DFT results

| Formula | Space group | Case | Functional | Remark | Result | measured |
|---|---|---|---|---|---|---|
| tetragonal SrCu2SiS4 | P-42c, #112 | pressure: 4.5 GPa | HSE06 | - | calculated minimum vertical band gap 2.105 eV | SrCu2SiS4 (P31) at ambient pressure: smallest direct gap 3.4 eV (powder, diffuse reflectance) |
| trigonal Cs2YScSe4 | P-3m1, #164 | under biaxial strain of +2.4% in the (11-20) plane | BEEF-vdW | - | calculated minimum vertical band gap 1.921 eV | - |
| TaNO2F6 | C2/m | at 1 GPa | DD-PBE0 | - | calculated minimum vertical band gap 9.403 eV | - |
| triclinic C18H10F3NO6S4 | P-1, #2 | pressure: 3 GPa | HSE06+D3(BJ) | doubtful: the cell isn't fully relaxed | calculated minimum vertical band gap 1.754 eV | - |
| C5H11NO2 | P21/c | - | r²SCAN+D3(BJ) | - | calculated minimum vertical band gap 6.367 eV | - |
| rhombohedral Mg4STe3 | R3m, #160 | - | LDA | - | calculated minimum vertical band gap 1.783 eV | - |
| orthorhombic ScInTe3 | Cmc21, #36 | -4.5% uniaxial deformation along [100] | HSE06+D3 | - | calculated minimum vertical band gap 1.181 eV; ΔE vs. the undeformed cell 12.66 meV atom⁻¹; uniaxial tensile stress (negative in compression) -2.699 GPa | - |
| tetragonal BeHg4Te5 | I-4, #82 | under biaxial strain of +0.8% in the (001) plane | r²SCAN | - | calculated minimum vertical band gap 0.206 eV | - |
| cubic Ag3PO4 (silver phosphate) | P-43m, #215 | - | HSE06 | - | calculated minimum vertical band gap 2.921 eV | - |
| rhombohedral Al7PAs2Sb4 | R3m, #160 | - | r²SCANh | - | calculated minimum vertical band gap 1.216 eV | - |
| monoclinic Ag2AuGaF6 | C2/m, #12 | - | HSE06 | - | calculated minimum vertical band gap 2.670 eV; orientationally averaged effective hole mass (harmonic average) 2.237 m0 | - |
| Fr4AuBr3 | Cmmm | - | TASK | - | calculated minimum vertical band gap 5.432 eV | - |
| orthorhombic SrO2 (strontium peroxide) | Pnma, #62 | under biaxial strain of +1.5% in the (010) plane | DD-r²SCANH | - | calculated minimum vertical band gap 6.693 eV | - |
| rhombohedral LiCa2AgCl6 | R3, #146 | (0001) plane strained biaxially by +2%, remaining dimensions unchanged | r²SCANh | - | calculated minimum vertical band gap 5.060 eV | - |
| tetragonal RbAgHgS2 | I-4m2, #119 | - | r²SCAN | - | calculated minimum vertical band gap 0.648 eV | - |
| monoclinic BeCd2SSe2 | Cm, #8 | - | HSE06 | - | calculated minimum vertical band gap 2.254 eV; orientationally averaged effective hole mass (harmonic average) 0.372 m0; modulus of rigidity (Hill average) 25.12 GPa; Hill Young's modulus E_H 66.25 GPa; ν_H 0.319; longitudinal wave velocity of the polycrystalline aggregate 4.328 km s⁻¹ | - |
| hexaiodobenzene (C6I6) | - | under biaxial strain of -0.75% in the (001) plane | LDA | - | calculated minimum vertical band gap 1.059 eV | - |
| triclinic C17H15NO4 | P1, #1 | pressure: 6 GPa | HSE06+D3 | - | calculated minimum vertical band gap 3.170 eV | - |
| tetragonal CO2 (carbon dioxide) | P42/mnm, #136 | - | r²SCAN+rVV10 | - | calculated minimum vertical band gap 7.700 eV | - |
| rhombohedral GaBPAs | R3m, #160 | under biaxial strain of +2.4% in the (0001) plane | GW (G0W0 from r²SCAN) | - | calculated minimum vertical band gap 1.753 eV | - |
| coronene (C24H12) | - | pressure: 4 GPa | HSE06+D3 | - | calculated minimum vertical band gap 2.986 eV | C24H12 (P21/c): optical gap 2.8 eV (film, 100 nm, electron energy-loss spectroscopy) |
| monoclinic BiSe2 (bismuth diselenide) | C2/m, #12 | - | LDA | - | calculated minimum vertical band gap 0.690 eV | - |
| orthorhombic Cd3Zn2S2Te3 | Imm2, #44 | - | r²SCAN | - | calculated minimum vertical band gap 1.129 eV | - |
| trigonal GaAl5P6 | P31m, #157 | +0.5% uniaxial deformation along [11-20] | HSE06@PBE | - | calculated minimum vertical band gap 2.930 eV | - |
| orthorhombic Th4N2Sb2SO | C222, #21 | constrained to the Th4N2Bi2SO lattice | PBEsol | - | calculated minimum vertical band gap 0.237 eV | - |
| CdBr2 | - | sheet, +2% uniaxial strain in its plane, at right angles to a shortest lattice vector | BLYP | - | calculated minimum vertical band gap 2.892 eV | - |
| LaTaO4 | Pbca | +2.4% biaxial strain in the (001) plane, other dimensions held | HSE06 | - | calculated minimum vertical band gap 4.507 eV; orientationally averaged effective hole mass (harmonic average) 1.035 m0; ΔE vs. the undeformed cell 18.08 meV atom⁻¹; half-trace of the in-plane stress tensor (compression negative) 7.887 GPa | - |
| Pb3MgSe4 | R-3m | +0.75% uniaxial strain along [1-100] | HSE06 | - | calculated minimum vertical band gap 0.934 eV | - |
| trigonal Hf2SnS4Se2 | P3m1, #156 | under biaxial strain of +0.75% in the (0001) plane | rev-vdW-DF2 | - | calculated minimum vertical band gap 1.204 eV | - |
| monoclinic Cd2SnSe3S | Cm, #8 | +1.2% uniaxial deformation along [001] | HSE06 | - | calculated minimum vertical band gap 2.166 eV; orientationally averaged effective hole mass (harmonic average) 0.466 m0; ΔE vs. the undeformed cell 0.276 meV atom⁻¹; uniaxial tensile stress (negative in compression) 0.373 GPa | - |
| cubic CsVN2 | Fd-3m, #227 | -0.5% uniaxial deformation along [110] | HSE06 | - | calculated minimum vertical band gap 1.270 eV; ΔE vs. the undeformed cell 0.210 meV atom⁻¹; uniaxial tensile stress (negative in compression) -0.722 GPa | - |
| monoclinic KSbI4 | C2/m, #12 | under biaxial strain of -0.75% in the (100) plane | r²SCAN+D3(BJ) | - | calculated minimum vertical band gap 1.888 eV | - |